DFT results

- Ca2SeTe in No. 160: DFT-LDA E_f -1.60 eV per atom
- tetragonal tin monoxide, +1.6% biaxial strain in the (001) plane, other dimensions held: revPBE+D3(BJ) ΔE vs. the undeformed cell 4.487 meV/atom, mean in-plane stress σ∥ (positive = tensile) 2.532 GPa
- YSc2N3 in No. 123, +1.5% biaxial strain in the (100) plane, other dimensions held: DFT (PBEsol) average nearest-neighbor distance 2.267 Å, shortest Sc–neighbor distance in the first coordination shell 2.203 Å, maximum first-shell bond length around scandium 2.415 Å
- CoNi2Ag3 in No. 8: DFT (PBEsol) net magnetization 0.43 μ_B/atom
- rhombohedral antimony: DFT (r2SCAN) (remark: doubtful) average DOS within approximately ±0.4 eV of the Fermi level 0.141 states/eV per atom
- Mg3Co5O8 in P3m1: rigid-ion Morse (force field) (remark: not the ground state) V/N 12.0 Å3/atom
- cadmium zirconate (CdZrO3) in No. 161, +1% biaxial strain in the (10-10) plane: AM05 V/N 13.1 Å3/atom
- Ga4AlAs5 in Imm2: DFT-LDA theoretical band gap Eg 0.66 eV; vs measured: Al0.2Ga0.8As (alloy, F-43m): band gap = 1.7 eV (film, host layers of quantum well solar cell)
- CrMo3O12 in No. 6: DFT (PBE) electron band mass 1.56 m0
- MoPtNi in Imm2, +1% uniaxial strain along [001]: SevenNet-0 (machine-learned potential) ΔE vs. the undeformed cell 0.448 meV/atom, uniaxial stress σ (positive in tension) 1.053 GPa
- LiBiCl6 in R-3, +2% uniaxial strain along [0001]: DFT (PBEsol) ΔE vs. the undeformed cell 0.586 meV/atom, uniaxial stress σ (positive in tension) 0.530 GPa
- scandium nitride (ScN) in No. 194: DFT (PBE) (remark: doubtful) average ε∞ 8.169, directionally averaged long-wavelength refractive index 2.858; vs measured: ScN (Fm-3m): electronic permittivity = 8.3 (film, spectroscopic ellipsometry), refractive index = 2.46
- InGa3O6 in Cm, +1.5% biaxial strain in the (001) plane, other dimensions held: PET-OMAD-S+D3(BJ) (machine-learned potential) ΔE vs. the undeformed cell 5.522 meV/atom, mean in-plane stress σ∥ (positive = tensile) 5.041 GPa
- YSc2GaN4 in No. 166: TPSS hole conductivity effective mass (directional harmonic mean) 0.575 m0
- TaNbW2Se8 in No. 25, -1.2% biaxial strain in the (010) plane: PBE+D3(BJ) average DOS within approximately ±0.4 eV of the Fermi level 0.386 states/eV per atom, ΔE vs. the undeformed cell 4.369 meV/atom, mean in-plane stress σ∥ (positive = tensile) -2.694 GPa
- rock-salt strontium oxide, +1% uniaxial strain along [001]: SCAN V/N 17.3 Å3/atom; vs measured: unstrained SrO (Fm-3m): volume = 17.01 Å³/atom (diffraction)